Computed values

CaLaAlO4 [I4mm], zinc substitutional on aluminum, 1 in 5 by MACE-MPA-0 (machine-learned potential) => substitution energy 5.32 eV
TiNbSiGe [Cm] by r2SCAN+SOC => density of states within about 0.4 eV of the Fermi energy 0.437 states/eV per atom
ordered Mg0.25Zn0.75O(11-20) slab [P3m1], 6.4 Å film by HSE06@PBE => calculated E_gap 3.62 eV; vs experimental value: Mg0.25Zn0.75O (alloy, P63mc): band gap = 3.83 eV (film, optical absorption)
Ge (germanium), substitutional phosphorus, 1 in 32 by GFN1-xTB (tight binding) => density of states within about 0.4 eV of the Fermi energy 0.205 states/eV per atom